DFT results

Crystal	Space group	System	Theory	Result	measured
Ag2ZnSiO4	Pc, #7	-	derived from HSE06, and from the study of doping limits (r2SCAN, against HSE06's band edges)	separation of the n-type and p-type Fermi-level pinning energies 1.24 eV	-
NaHf5Ti2Si7Te7	C2/m, #12	-	r²SCAN	magnetic moment 0.0 μB/atom	-
Pd5Pb	P-3m1, #164	-	r²SCAN	formation energy -0.2 eV per atom	-
NiTi(PO4)2	C2/m	element: Li	r²SCAN	calculated bandgap of the Li-filled structure 0.93 eV	-
GaTi2VO8	P2/c, #13	-	r2SCAN+rVV10	modulus of elasticity in shear 68 GPa; tensile modulus 184 GPa	-
Ga2O3	Pnma, #62	-	PBEsol	mass per unit volume 5.91 g/cm3; E_hull (compound itself excluded from the hull) -315 meV atom⁻¹	Ga2O3 (α, R-3c): density 6.44 g/cm³ (X-ray density)
chalcopyrite BeCN2	I-42d	interstitial H	the study of a defect (r2SCAN, against HSE06's band edges)	ΔH_f of the defect at E_F = E_VBM + E_g/2 in its most favorable growth limit 3.50 eV	-
GaSi2O4(AsO4)	P3_2, #145	-	r2SCAN+rVV10	cell volume per atom 13 A^3/atom	-
HfTaO3N	P2_1, #4	-	HSE06	calculated minimum direct energy gap 4.27 eV; mass per unit volume 10.49 g/cm3; E_hull (compound itself excluded from the hull) 56 meV atom⁻¹	Ta0.5Hf0.5N0.5O1.5 (alloy, P21/c): smallest direct gap 2.66 eV (diffuse reflectance)
Ni3AuGe4	Pm	-	r²SCAN	cell volume per atom 15 A^3/atom	-
Na3NbO4	P2/c, #13	-	r²SCAN	calculated E_gap 4.4 eV	-
Zr2TiN4	Pnma, #62	-	r²SCAN	mass per unit volume 5.84 g/cm3; E_hull (compound itself excluded from the hull) 55 meV atom⁻¹; cohesive energy per atom 6.75 eV per atom	-
Li2TiN2	Ibca, #73	-	r²SCAN	B_0 99 GPa	-
Pb3Ru3O10	Imm2, #44	neutral V_O	r²SCAN	change in total cell magnetization due to one vacancy -0.84 Bohr magnetons	-
BaTeSe	Cc, #9	-	r2SCAN+rVV10	modulus of elasticity in shear 10 GPa; tensile modulus 28 GPa	-
Th3SnO7	P4/nmm, #129	(001) slab	r²SCAN	ionization energy 5.8 eV	-